First-principles data

Compound & Symmetry & Method & Result & experiment \\
\hline
Bi₃B₆O₁₄ & P1 & r2SCAN & shear modulus μ 50.3 GPa; modulus of elasticity 122 GPa; Poisson ratio 0.22; ρ 6.21 g/cm³; bulk modulus B 68.5 GPa; AU 0.85 & - \\
Y3RhGa5 & P-62m & r2SCAN & dNN(Rh–Ga) 2.69 Å; NN Ga–Ga separation 2.70 Å; dNN(Y–Rh) 2.84 Å & - \\
rubidium tellurite & C2/m & r2SCAN & volume 23 Å^3/atom & volume = 22.73 Å³/atom (diffraction) \\
SrCaSn₂As₂ & P4mm & r²SCAN+rVV10 & Sn 5s orbital occupancy per atom 1.5; mean energy of the filled tin 5s states measured from the Fermi level -7.25 eV; Sn 5p orbital occupancy per atom 2.5; As 4s orbital occupancy per atom 1.7; mean energy of the filled arsenic 4s states measured from the Fermi level -10.37 eV; As 4p orbital occupancy per atom 4.4 & - \\
cubic barium bismuth oxide & Fm3̄m & r2SCAN & PDOS(EF) of barium 5d orbitals per eV per atom of Ba 0.00; PDOS(EF) of bismuth 6s orbitals per eV per atom of Bi 0.040; PDOS(EF) of bismuth 6p orbitals per eV per atom of Bi 0.008; PDOS(EF) of oxygen 2p orbitals per eV per atom of O 0.035 & - \\
Ti₆Mn₅Co & Immm & r2SCAN & Ti 3d orbital occupancy per atom 3.0; mean energy of the filled titanium 3d states measured from the Fermi level -1.86 eV; Mn 3d orbital occupancy per atom 5.9; mean energy of the filled manganese 3d states measured from the Fermi level -1.81 eV; Co 3d orbital occupancy per atom 7.9; mean energy of the filled cobalt 3d states measured from the Fermi level -2.29 eV & - \\
Mn₂PdPt₃ & Pmc2₁ & r2SCAN & PDOS(EF) of manganese 3d orbitals per eV per atom of Mn 0.14; PDOS(EF) of palladium 4d orbitals per eV per atom of Pd 0.36; PDOS(EF) of platinum 5d orbitals per eV per atom of Pt 0.48 & - \\
Ag₂AlSbSe₄ & P1 & r²SCAN+rVV10 & elastic tensor component C44 19.9 GPa; elastic tensor component C55 17.2 GPa; elastic tensor component C66 15.2 GPa; elastic tensor component C14 -7.5 GPa; elastic tensor component C15 2.4 GPa; elastic tensor component C16 -3.4 GPa & - \\
Sr2Pd3GaSn4 & P-4m2 & r2SCAN & density of states at the Fermi energy including spin-orbit interaction 0.39 per eV per atom & - \\
MoNi₁₄Ga & P4/mmm & r²SCAN with spin–orbit coupling & orbital magnetic moment of molybdenum with spins along c -0.002 μB; orbital moment of Mo for a-axis magnetisation -0.005 μB & - \\
La₂Pd₅Pt & Pbam & r2SCAN & Pt 5d orbital occupancy per atom 9.0; mean energy of the filled platinum 5d states measured from the Fermi level -2.74 eV & - \\
MnFe₃P₄ & Pm & r2SCAN & average Bader volume of Mn 9.1 Å^3; average Bader volume of Fe 9.4 Å^3; average Bader volume of P 13.7 Å^3 & - \\